[HSE06] Cu2CoI4 (space group Fmm2, orthorhombic): total magnetic moment per atom = 0.00 Bohr magnetons per atom
[PBEsol] silver indium telluride (AgInTe2) (space group P3m1, trigonal): average Fermi velocity = 2.867 10⁵ m/s
[GFN1-xTB (tight binding)] AlB4N5 (space group I-4, tetragonal), +1.5% uniaxial strain along [001]: effective mass of electrons = 1.88 m0
[HSE12s] MnIrCoPb (space group F-43m, cubic), on the lattice of MnIrCoGe: calculated bandgap energy = 0.00 eV
[PBEsol] Pd3Cu3Ga2 (space group Pmmm, orthorhombic): DOS near EF (about ±0.2 eV) = 0.268 states/eV per atom, shear modulus (VRH average) = 62.53 GPa, VRH Young's modulus = 167.5 GPa, Poisson's ratio from the Hill-averaged bulk and shear moduli = 0.339, longitudinal wave velocity of the polycrystalline aggregate = 5.014 km/s, speed of sound (shear waves, polycrystal) = 2.475 km/s
[MACE-MPA-0 (machine-learned potential)] GaAl3SbAs3 (space group P3m1, trigonal), +2.4% biaxial strain in the (0001) plane: V/N = 25.8 Å3/atom
[r2SCAN] calcite-type ferric borate: lattice constant a = 4.624 angstrom, unit-cell edge length c = 14.45 angstrom, D_calc = 4.269 g/cm³, average distance from each atom to its closest neighbor = 1.509 angstrom [experimental value: a = 4.628, c = 14.488 Å (calcite type, 298 K, X-ray powder diffraction), density = 4.28 g/cm³ (trigonal, 298 K, X-ray density)]
[PBEsol] MnRuSi2 (space group P2_1, monoclinic): DOS near EF (about ±0.2 eV) = 0.616 states/eV per atom, spin polarization near the Fermi level = -37.77 %, maximum local spin moment = 0.843 μ_B
[HSE06] Pb3HgTe4 (space group P4/mmm, tetragonal): calculated bandgap energy = 0.00 eV
[PBEsol] Ta2V4FeIr (space group Pm): V/N = 14.0 Å3/atom
[HSE06] NaLiSnF6 (space group P312) (remark: doubtful: it includes the strain energy of another functional's geometry): formation energy from the elements = -2.81 eV/atom
[PBEsol] SrCaPd2CuGe3 (space group P1), +1% uniaxial strain along [001]: V/N = 19.6 Å3/atom
[r²SCAN+D4] HgF (space group Fm-3m) (remark: doubtful: it includes the strain energy of another functional's geometry): formation energy from the elements = -0.94 eV/atom [experimental value: Hg2F2 (tetragonal, I4/mmm): formation enthalpy = -492 kJ/mol (298 K)]
[HSE06] Ti2ZrMoTe8 (space group P2/m, monoclinic): total magnetic moment per atom = 0.20 Bohr magnetons per atom
[r²SCAN+D4] C2N2S2Se (space group Pnma, orthorhombic), at 1 GPa: effective mass of electrons = 0.74 m0
[rSCAN] Mn2CoPb (space group F-43m, cubic): formation energy from the elements = 0.21 eV/atom
[HSE06+D3] Hf3S5Se (space group Cm, monoclinic), +2.25% shear strain between [010] and [100] (remark: doubtful): effective mass of electrons = 0.56 m0
[PBEsol] ErNiGa5 (space group P4/mmm, tetragonal), on the lattice of ScNiGa5: total magnetic moment per atom = 0.33 Bohr magnetons per atom
[r²SCAN+rVV10] ThZrTiO6 (space group Cm, monoclinic), +0.8% uniaxial strain along [100]: calculated bandgap energy = 3.69 eV
[SevenNet-l3i5 (machine-learned potential)] ErLa2O4Cl (space group P4/mmm, tetragonal) (remark: not the ground state): minimum optical phonon frequency ω_min at the Γ point (imaginary modes negative) = -35.85 cm⁻¹
[mBJ] SrCaSn2O6 (space group P4/mmm, tetragonal), on the lattice of BaCaSn2O6: calculated smallest valence-to-conduction band gap at the same k-point = 2.858 eV
[rev-vdW-DF2] In2Te (space group Fmm2, orthorhombic): DOS near EF (about ±0.2 eV) = 0.301 states/eV per atom, average Fermi velocity = 6.705 10⁵ m/s
[HSE06] ZrNbN (space group P4/nmm, tetragonal): minimum optical phonon frequency ω_min at the Γ point (imaginary modes negative) = 143.0 cm⁻¹
[PBEsol] Ta3WB4 (space group Cm), Cm order: calculated bandgap energy = 0.00 eV
[GW (G₀W₀@PBE)] carbon diselenide (CSe2) (space group Pa-3, cubic), at 1.5 GPa: calculated bandgap energy = 3.68 eV
[r2SCAN] Cr5B3 (space group I4/mcm, tetragonal), at 3 GPa: V/N = 8.9 Å3/atom [experimental value: Cr5B3 (I4/mcm) at ambient pressure: volume = 9.18 Å³/atom (diffraction)]
[HSE06] Ag2AuSb4 (space group C2/m, monoclinic), +1% biaxial strain in the (001) plane: DOS near EF (about ±0.2 eV) = 0.414 states/eV per atom
[r2SCAN] MgCoAl4O8 (space group F-43m, cubic): directional harmonic mean hole mass ⟨1/mh*⟩⁻¹ = 4.187 m0, maximum local spin moment = 2.522 μ_B
[M08-HX] Al5Ga3As6Sb2 (space group Cm, monoclinic): calculated bandgap energy = 3.45 eV
[HSE06] NaAl2S3I (space group Cm), on the lattice of AgAl2S3I (remark: doubtful): directional harmonic mean hole mass ⟨1/mh*⟩⁻¹ = 0.745 m0
[HSE06] Ba3Sn2O7 (space group Cmmm): V/N = 16.1 Å3/atom
[SG4] HfTi2Ga4 (space group Immm, orthorhombic): V/N = 16.1 Å3/atom